Zn2SiGeSe6 [R3], +0.75% uniaxial strain along [0001] by r2SCAN+D3(BJ) (remark: without LO-TO splitting) => top zone-centre optical mode 361 cm^-1
Ga3YN4 [R3m] by PBEsol (remark: without LO-TO splitting) => top zone-centre optical mode 719 cm^-1
Ga4TeS3 [P3m1], -2.25% biaxial strain in the (0001) plane, other dimensions held by r2SCAN+D3(BJ) (remark: without LO-TO splitting) => top zone-centre optical mode 357 cm^-1
SiC [P3m1] by BEEF-vdW (remark: without LO-TO splitting) => top zone-centre optical mode 914 cm^-1 [experimental value: SiC (3C (zinc blende), F-43m): highest zone-centre phonon = 797.5 cm⁻¹ (292 K, FTIR reflectance)]
monoclinic wolframite-type CuWO4 [P2/c] by HSE06 (remark: not the ground state; without LO-TO splitting) => top zone-centre optical mode 958 cm^-1 [experimental value: CuWO4 (P-1): highest zone-centre phonon = 905.9 cm⁻¹ (single crystal, Raman scattering)]
Rb2TlKH4 [Cmmm] by PBEsol (remark: without LO-TO splitting) => top zone-centre optical mode 800 cm^-1
SrCaZrPbO6 [R3], -1.6% uniaxial strain along [1-100] by r2SCAN (remark: without LO-TO splitting) => top zone-centre optical mode 716 cm^-1
CaRuPb2O6 [R-3] by SevenNet-l3i5 (machine-learned potential) (remark: without LO-TO splitting) => top zone-centre optical mode 623 cm^-1
Hf3Zn2In [P4/mmm], +0.5% uniaxial strain along [001] by PBEsol (remark: without LO-TO splitting) => top zone-centre optical mode 188 cm^-1
MgAg2SnTe4 [I-4] by r2SCAN (remark: without LO-TO splitting) => top zone-centre optical mode 246 cm^-1
Ga4AlN5 [I-4m2], on the lattice of In4AlN5 by PBEsol (remark: without LO-TO splitting) => top zone-centre optical mode 564 cm^-1
Cs2Pb2I2Cl3Br [Amm2], +1.8% shear strain between [100] and [001] by r2SCAN (remark: without LO-TO splitting) => top zone-centre optical mode 217 cm^-1